Within DFT-PBE, MgZnF4 in I41/amd (in the CdZnF4 lattice) is found to have a mean nearest-neighbour (NN) spacing of 2.285 Å and a Mg-site bond length averaged over the 8 nearest neighbours of 2.282 Å.
Within DFT-PBE, GaAlAs2 in P3m1 is found to have a conduction-band effective mass of 0.06 mₑ.
Within DFT-PBEsol, fluorite-type cobalt disilicide ((110)-plane biaxial strain: -0.75%) is found to have a mean atomic volume of 12.4 Å^3/atom. As measured, unstrained CoSi2 (Fm-3m) has a volume of 12.87 Å³/atom (diffraction).
Within PET-OMat-S (machine-learned potential), MgCd2CuS4 in P3m1 is found to have an elastic stiffness c44 of 12.55 GPa, a Poisson's ratio (Hill) of 0.373, a polycrystalline P-wave velocity of 4.415 km/s, a vt (polycrystal) of 1.987 km/s and a θD from elastic constants of 233.8 K.
Within r2SCAN+rVV10, In2BiF in P4/nmm (-2.4% (001) biaxial strain, out-of-plane dimension fixed) is found to have a density of states N(E) averaged over approximately EF ± 0.2 eV of 0.249 states/eV per atom.
Within DFT-PBEsol, GeTi3O8 in P3 (remark: doubtful) is found to have a ΔEf of -2.71 eV per atom.
GeSi2O6 in C2 was studied in DFT-r2SCAN, where its ΔEf equals -2.62 eV per atom.
Within MS2, Co7PtPd6 in P4/mmm is found to have a net spin moment of 1.12 μB/atom.